Calculated properties

GFN1-xTB (tight binding) predicts that SiGe in R-3m, rhombohedral (biaxial ε_∥ = +1.5%, (0001) plane) has a V/N of 23.5 Å^3/atom.
HSE predicts that HfNb2Mo5 in I4/mmm, tetragonal has a V/N of 16.5 Å^3/atom.
LDA predicts that La4Mg3Ga in R-3m, rhombohedral (at 3 GPa) has a V/N of 25.8 Å^3/atom.
HSE gives In2Ga2AsSb3 in P-4m2, tetragonal a V/N of 30.3 Å^3/atom.
r2SCAN+SOC predicts that Ta3Pd2 in I4/mmm, tetragonal has a V/N of 16.7 Å^3/atom.
HSE12 predicts that Cd3HgTe4 in R3m, rhombohedral has a V/N of 35.1 Å^3/atom.
As measured, Ti2Ga (P63/mmc) has a volume of 16.15 Å³/atom (diffraction). LDA predicts that Ti2Ga in P-62m has a V/N of 15.5 Å^3/atom.
HSE gives ZrTiTa10 in C2/m a V/N of 18.4 Å^3/atom.
HSE predicts that TiNbGaAl in Pmmm, orthorhombic (biaxial ε_∥ = -1%, (100) plane) has a V/N of 15.9 Å^3/atom.
revPBE0 predicts that Mg2SeTe in P3m1 (at 6 GPa) has a V/N of 26.9 Å^3/atom.
PET-OMat-S (machine-learned potential) predicts that VGe2 in I4/mmm, tetragonal has a V/N of 14.9 Å^3/atom.
r²SCAN predicts that CaMgCd2O4 in Cmmm has a V/N of 12.3 Å^3/atom.
GGA-PBEsol predicts that NbV2Fe3Ir3Ni3 in P-1 (remark: doubtful) has a V/N of 12.3 Å^3/atom.
Experiment gives unstrained NiPtF6 (R-3) a volume of 12.00 Å³/atom (diffraction). r2SCAN+rVV10 predicts that NiPtF6 in R-3, rhombohedral (biaxial ε_∥ = +1.5%, (10-10) plane) has a V/N of 11.7 Å^3/atom.
r2SCAN+D3(BJ)-ATM predicts that KIrSe2 in P-3m1, trigonal has a V/N of 22.9 Å^3/atom.
PBE0 predicts that Al5P2As2Sb in R3m, rhombohedral (at 3 GPa) has a V/N of 22.2 Å^3/atom.
LDA gives Cu2CdPbS2Se2 in Fmm2, orthorhombic a V/N of 22.4 Å^3/atom.
vdW-DF gives Mg2Al2Te4Se in P-3m1, trigonal a V/N of 31.0 Å^3/atom.
GGA-PBEsol gives Y2MoAl3 in R-3m, rhombohedral a V/N of 19.6 Å^3/atom.
Experimentally, GaPO4 (P3121) has a volume of 12.60 Å³/atom (173 K, diffraction). GGA-PBEsol gives GaPO4 in F-43m, cubic a V/N of 18.8 Å^3/atom.
r²SCAN predicts that Cu2ZrTe3 in C2/m, monoclinic (at 8 GPa) has a V/N of 22.3 Å^3/atom.
PET-OMat-S (machine-learned potential) predicts that MgCu2SbS4 in I-42m has a V/N of 21.7 Å^3/atom.
HSE predicts that MgTlO6I in P312, trigonal (at 4 GPa) has a V/N of 11.7 Å^3/atom.
Measurements on unstrained Au3Cu (Pm-3m) find a volume of 15.76 Å³/atom (diffraction). mBEEF gives L12 Au3Cu (biaxial ε_∥ = -1%, (110) plane) a V/N of 15.6 Å^3/atom.
r²SCAN predicts that Zn3Se2Te in C222, orthorhombic has a V/N of 24.6 Å^3/atom.
SOGGA11 gives PtCuAl2 in P-6m2, hexagonal a V/N of 14.9 Å^3/atom.
GGA-PBEsol gives NaMgCuF6 in P312, trigonal a V/N of 12.6 Å^3/atom.
As measured, CuScO2 (P63/mmc) has a volume of 12.77 Å³/atom (100 K, diffraction). r²SCAN predicts that CuScO2 in Pna21, orthorhombic has a V/N of 11.5 Å^3/atom.
GGA-PBEsol predicts that Al3PAs2 in Imm2 has a V/N of 22.0 Å^3/atom.
Stillinger-Weber (force field) gives Hg3S2Te in R3m a V/N of 27.6 Å^3/atom.
rVV10 gives CoPtSe4 in P2/m (+1.5% uniaxial strain along [010]) a V/N of 20.3 Å^3/atom.
MACE-MPA-0 (machine-learned potential) predicts that Cs2CaCd2Te4 in C2/m, monoclinic has a V/N of 40.1 Å^3/atom.